Simulation summary

Q: What does LDA give for a neutral Sc-on-Ge antisite in Sc5Ge2Te2 in Cmce (36-atom cell, from the pure elements) (remark: doubtful: it includes the strain energy of another functional's geometry)?
A: The defect formation energy is 3.4 eV.

Task: estimate the vdW-DF3-opt1 result for the Rh-Pt compound Rh2Pt in Pnma (remark: doubtful: it includes the strain energy of another functional's geometry).
Answer: energy of formation 0.0 eV per atom

Q: What does HSE03 give for Nb substituting for Zr (site 1 of 2) in HfZr3O8 in C222 (1 in 12)?
A: The calculated widest gap near the Fermi level is 3.697 eV, the calculated gap between filled and empty levels is 1.345 eV, the net spin moment of the cell is 1 μB and the largest spin moment on one atom is 0.569 μB.

Task: estimate the GGA-PBEsol result for v_B (q = 0) (site 1 of 2) in Ca4PrB3O10 in Cm (36-atom cell, from the pure elements).
Answer: defect formation energy 6.9 eV

Q: What does r²SCAN give for Zn_In (site 2 of 4) in scandium indium gallium nitride ScIn4Ga3N8 in Cm (1 in 8)?
A: The calculated widest gap near the Fermi level is 1.072 eV and the calculated gap between filled and empty levels is 0.000 eV.

Q: What does r²SCAN give for Hf_Al in B2 NiAl in Pm-3m (12.5% Hf)?
A: The lattice constant a is 2.911 Å, the mean distance from the doped site to its 8 nearest neighbours is 2.578 Å and the change in volume per atom is 5.043 %.

Q: What does GGA-PBEsol give for Mg2Cd3S2Se3 in Cm?
A: The calculated band gap is 1.1 eV.

Task: estimate the r²SCAN result for v_Si (q = 0) in platinum gallium silicide PtGaSi in P4/nmm (24-atom cell, from the pure elements).
Answer: defect formation energy 1.0 eV

Task: estimate the HSE12s result for the (001) surface of Ti-V-Sn compound TiVSn in I4/mmm (21.4 Å film).
Answer: density of states within about 0.2 eV of the Fermi level 0.459 states/eV per atom

Q: What does v2-sregTM give for Ta_Pt in L12 CrPt3 (1 in 24)?
A: The density of states within about 0.4 eV of the Fermi level is 0.959 states/eV per atom, the spin polarisation near the Fermi level is 50.39 %, the net spin moment of the cell is 23.81 μB and the largest spin moment on one atom is 2.927 μB.

Task: estimate the HISS+SOC result for a B4PAs2Sb(010) slab in Cm (6.8 Å film).
Answer: calculated band gap 1.6 eV

Task: estimate the r²SCAN result for Li2CO3 in P6_3/mmc.
Answer: volume 9 Å³ per atom
In the lab, Li2CO3 (C2/c) shows a volume of 9.73 Å³/atom (diffraction).